Simulation summary

We ran hybrid DFT (HSE06) on Zn2P2O7 (#14) and found that its calculated band gap Eg is 6.0 eV. We ran PET-OMat-S (machine-learned potential) on PdAgCo4 (#123) and found that its formation enthalpy is 0.2 eV/atom. We ran WC on CoFe3Hf4 (#47) and found that its calculated band gap Eg is 0.0 eV. When Al3Rh3PtCo (#99) is calculated with MACE-MPA-0 (machine-learned potential), the Hill-averaged shear modulus GH is 96.21 GPa, the Hill-averaged Young's modulus is 249.3 GPa, the elastic stiffness constant C11 is 309.8 GPa, the elastic stiffness constant C12 is 135.3 GPa, the elastic stiffness constant C13 is 163.3 GPa and the elastic stiffness constant C33 is 284.1 GPa. When Mo5MgSe8 (#216) is calculated with DFT (LDA), the formation enthalpy is -0.3 eV/atom. We ran r2SCAN+D3(BJ) on TaZrHfS6 (#8) and found that its cell length a is 13.29 Å, its b-axis lattice constant is 3.536 Å, its length of lattice vector c is 8.500 Å, its density is 5.562 g cm⁻³, its ⟨dNN⟩ is 2.495 Å and its conventional unit cell angle β is 106.0 degrees. We ran Stillinger-Weber (force field) on Zn3STe2 (C222) (remark: doubtful: it relaxed to a cell whose proportions differ from the given one's by over 8%; without LO-TO splitting) and found that its top zone-centre optical mode is 399 cm⁻¹. We ran BEEF-vdW on Au2AlGaS4 (I222) (remark: doubtful: it relaxed to a cell whose proportions differ from the given one's by over 8%) and found that its average volume per atom is 25 A^3/atom. We ran rSCAN on Cu6SiGe (Pmm2) (-2% uniaxial strain along [100]) and found that its electronic density of states near the Fermi level (within about 0.2 eV) is 0.264 states/eV per atom. We ran DFT (r2SCAN) on AgEuTeF (#129) and found that its average electron effective mass is 0.23 mₑ. We ran SCAN+rVV10 on Cu3Ni3Ti2 (#155) and found that its electronic density of states near the Fermi level (within about 0.2 eV) is 0.479 states/eV per atom. When YKS2 (#166) is calculated with CHGNet 0.3.0 (machine-learned potential), the Hill-averaged shear modulus GH is 14.32 GPa, the Hill-averaged Young's modulus is 38.36 GPa, the elastic stiffness constant C11 is 61.67 GPa, the elastic stiffness constant C12 is 28.08 GPa, the elastic stiffness constant C13 is 30.77 GPa and the elastic stiffness constant C33 is 55.04 GPa. We ran PET-OMat-S (machine-learned potential) on Ga6BP6Sb (R3m) and found that its formation enthalpy is -0.2 eV/atom. We ran evGW0@r2SCAN on BiLaPb2O6 (#12) and found that its calculated band gap Eg is 2.9 eV. We ran hybrid DFT (HSE06) on alpha-quartz SiO2 (P3221) (+1.5% shear strain between [0001] and [11-20]) and found that its average electron effective mass is 0.51 mₑ. Experiment gives SiO2 (amorphous) an electron mass of 0.5 m_e (film, tunnelling effective mass, thermally grown thin oxide, Fowler-Nordheim tunnelling). We ran hybrid DFT (HSE06) on ReVMo2Te8 (#44) (-1% (010) biaxial strain) and found that its calculated Eg (direct) is 1.177 eV. We ran hybrid DFT (HSE06) on FeNb2Ta3 (#65) (FM spin arrangement) and found that its calculated band gap Eg is 0.0 eV. When VNb2Se4Te2 (#156) is calculated with rev-vdW-DF2, the magnetization M is 0.1 Bohr magnetons per atom. We ran hybrid DFT (HSE06) on ZnCoBa2N (#123) and found that its elastic stiffness constant C33 is 238.3 GPa, its elastic stiffness constant C44 is 20.99 GPa, its ν_VRH is 0.289, its speed of sound (longitudinal, polycrystalline) is 3.998 km s⁻¹, its transverse sound velocity vt of the polycrystalline aggregate is 2.176 km s⁻¹ and its elastic-constant Debye temperature TD is 252.0 K. We ran SCAN+rVV10 on AlCuNi2 (#123) and found that its calculated band gap Eg is 0.0 eV. We ran MACE-MPA-0 (machine-learned potential) on In4CoMn3 (#123) and found that its formation enthalpy is 0.2 eV/atom. When TlCr (#227) is calculated with r2SCAN+SOC, the magnetization M is 0.0 Bohr magnetons per atom. We ran GFN1-xTB (tight binding) on Ga7N2P5 (#119) (+2.25% [001] uniaxial strain) and found that its average volume per atom is 20 A^3/atom. We ran hybrid DFT (HSE06) on SnGePb4 (#8) (4 GPa) and found that its electronic density of states near the Fermi level (within about 0.2 eV) is 0.132 states/eV per atom. When N (#63) (4.5 GPa) is calculated with GW (G0W0@HSE06), the calculated band gap Eg is 12.4 eV. When N2 (Pa-3) is measured, the optical gap is 8.5 eV (film, 6 K, VUV absorption). When Ni2PdCoMn4 (#65) (10 GPa) is calculated with DFT (r2SCAN), the electronic density of states near the Fermi level (within about 0.2 eV) is 1.146 states/eV per atom, the spin polarization near the Fermi level is -8.94 % and the maximum local spin moment is 3.230 Bohr magnetons. When CdSiAs2 (#40) is calculated with DFT-PBEsol, the formation enthalpy is 0.0 eV/atom. When CdSiAs2 (I-42d) is measured, the formation enthalpy is -74.5 kJ/mol. When BiGaSe2 (#166) is calculated with GAM (remark: doubtful: the gap is so narrow that the bands may be inverted), the average electron effective mass is 0.12 mₑ. When GaFeMnMo (#215) is calculated with MACE-MPA-0 (machine-learned potential), the average volume per atom is 13 A^3/atom. We ran DFT-PBEsol on AgGaBa2O4 (#123) (using the Ba2ScAgO4 cell parameters) and found that its Hill-averaged shear modulus GH is 30.50 GPa, its Hill-averaged Young's modulus is 79.00 GPa, its elastic stiffness constant C11 is 98.65 GPa, its elastic stiffness constant C12 is 37.80 GPa and its elastic stiffness constant C13 is 44.53 GPa. We ran Stillinger-Weber (force field) on Hg4ZnSe2Te3 (#119) and found that its average volume per atom is 30 A^3/atom. We ran HSE12s on SnCd2Pb2Se5 (#2) (3 GPa) and found that its calculated band gap Eg is 0.8 eV.